Calculations on ordered Zr0.5Ti0.5Si2 in Amm2 ((100) in-plane biaxial strain of -3.6%) with LDA yield a lattice constant a of 3.669 Å, a lattice constant b of 3.443 Å, a lattice constant c of 13.45 Å, a density of 4.914 g/cm³, a mean distance to the nearest neighbour of 2.502 Å and a shortest distance from Si to its first shell of neighbours of 2.397 Å.
With PBE+D3(BJ), we obtain for aluminum phosphide (AlP) in R-3m (at the lattice parameters of GaP) a hole mass (harmonic mean over directions) of 0.238 m_e.
Calculations on Al2PAs in R3m with GFN1-xTB (tight binding) yield an elastic constant C44 of 27.88 GPa, a Poisson's ratio (Hill average) of 0.293, a Vickers hardness (empirical estimate) of 4.938 GPa, a longitudinal speed of sound in a polycrystal of 6.021 km/s, a transverse speed of sound in a polycrystal of 3.255 km/s and an elastic Debye temperature of 388.9 K.
With PBEsol, we obtain for titanium orthosilicate (TiSiO4) in F-43m (remark: doubtful) a lowest optical phonon at the zone centre (negative if imaginary) of 18.77 cm⁻¹.
Calculations on InPGe in P63/mmc with PET-OMat-S (machine-learned potential) (remark: doubtful: it relaxed to a cell whose proportions differ from the given one's by over 8%) yield a formation energy of 0.28 eV per atom.
With PET-OMat-S (machine-learned potential), we obtain for ordered Cd0.5Zn0.5Te in R3m (P = 1 GPa) a lowest optical phonon at the zone centre (negative if imaginary) of 30.48 cm⁻¹.
Calculations on TiSnNbSe6 in Cm with PBE+D3(BJ) yield a lattice constant a of 19.36 Å, a lattice constant b of 3.565 Å, a lattice constant c of 5.866 Å, a density of 6.017 g/cm³, a mean distance to the nearest neighbour of 2.587 Å and a β of the conventional cell of 91.03 °.
With PET-OMat-S (machine-learned potential), we obtain for Ta6CN2 in P-31c a volume of 13.6 Å³ per atom.
Calculations on ScNbB2 in Pmc21 with r2SCAN yield a lattice constant a of 3.152 Å, a lattice constant b of 4.885 Å, a lattice constant c of 6.383 Å, a density of 5.389 g/cm³ and a mean distance to the nearest neighbour of 2.137 Å.
Calculations on TiSn3S4Se4 in C2/m with r2SCAN yield a lattice constant a of 12.73 Å, a lattice constant b of 7.476 Å, a lattice constant c of 7.511 Å, a density of 4.785 g/cm³, a mean distance to the nearest neighbour of 2.559 Å and a β of the conventional cell of 124.6 °.
With PET-OMat-S (machine-learned potential), we obtain for TaVC2 in R-3m a formation energy of -0.52 eV per atom.
With PET-MAD-S 1.6 (machine-learned potential), we obtain for a free-standing 2D crystal of arsenic triselenide (As2Se3) (uniaxially strained by -0.8% along a shortest lattice vector) (remark: doubtful: it relaxed to a cell whose proportions differ from the given one's by over 8%) a lowest optical phonon at the zone centre (negative if imaginary) of 22.67 cm⁻¹.
With PBEsol, we obtain for Ta2Nb2Si3Ge in Pm a formation energy of -0.35 eV per atom.
With LDA, we obtain for zinc-blende GaSb in F-43m (+3% uniaxial strain along [110], other dimensions held) an energy relative to the unstrained cell of 6.690 meV/atom and a uniaxial stress, positive in tension of 2.845 GPa.
With PET-OMAD-S (machine-learned potential), we obtain for Ti2SiGe in C2/m (remark: without LO-TO splitting) a highest zone-center phonon of 350 cm⁻¹.
With r2SCAN, we obtain for V3C2F in P-4m2 ((001) in-plane biaxial strain of +2.4%) a density of states within about 0.2 eV of the Fermi level of 0.605 states/eV per atom, a spin polarisation near the Fermi level of 17.21 % and a largest spin moment on one atom of 1.329 μB.
With r2SCAN, we obtain for ordered AlSe0.25S0.75 in P-6m2 an electron effective mass of 0.53 electron masses.
With r2SCAN, we obtain for InGaAlAs3 in P3m1 an electron effective mass of 0.06 electron masses.
With PBE, we obtain for Ta3Mo3N4 in P4mm (+4.5% shear deformation between [110] and [001]) a mean distance to the nearest neighbour of 2.170 Å, a shortest distance from Ta to its first shell of neighbours of 2.172 Å and a longest distance from Ta to its first shell of neighbours of 2.284 Å.
With PBE, we obtain for HfGe5N8 in I-4 (remark: doubtful: it includes the strain energy of another functional's geometry) a formation energy of -0.22 eV per atom.
With Tersoff (force field), we obtain for zincite (zinc oxide) (+1% axial strain along [11-20] at fixed cross-section) an energy relative to the unstrained cell of 0.723 meV/atom and a uniaxial stress, positive in tension of 1.880 GPa.
Calculations on PbTa4C4Sn in P3m1 with LAK (remark: doubtful: it includes the strain energy of another functional's geometry) yield a formation energy of 0.11 eV per atom.
Calculations on C15 ZrMo2 in Fd-3m (+1.6% uniaxial deformation along [110]) with PET-OMAD-S (machine-learned potential) yield a volume of 17.8 Å³ per atom. Experimentally, unstrained ZrMo2 (Fd-3m) has a volume of 18.36 Å³/atom (diffraction).
Calculations on Na3Ag2 in P4/mmm (P = 4 GPa) with PBEsol yield a density of states within about 0.2 eV of the Fermi level of 0.265 states/eV per atom.
With PBE, we obtain for ordered W0.25Mo0.75Te2 in Imm2 (remark: doubtful: it includes the strain energy of another functional's geometry) a formation energy of -0.21 eV per atom.
Calculations on GaBNP in P3m1 with MACE-MPA-0 (machine-learned potential) (remark: without LO-TO splitting) yield a highest zone-center phonon of 594 cm⁻¹.
Calculations on rock-salt TiN in Fm-3m (-0.8% uniaxial strain along [111]) with r2SCAN yield a density of states within about 0.2 eV of the Fermi level of 0.396 states/eV per atom and a mean Fermi velocity of 7.458 10⁵ m/s.
Calculations on Na6CSe in P-6m2 with PBE yield a formation energy of 0.12 eV per atom.
With HSE06, we obtain for ordered ZnSn0.5Ge0.5O3 in R3 a computed band gap of 3.23 eV.
With PBEsol, we obtain for Ga2ScAlO6 in R-3 a volume of 10.3 Å³ per atom.
With AM05, we obtain for ZnSiCl6 in P3 a computed band gap of 1.79 eV.
Calculations on ordered Ba0.5Sr0.5TiO3 in P4/mmm (-0.5% uniaxial deformation along [001]) with r²SCAN+D3(BJ) yield an electron effective mass of 0.62 electron masses.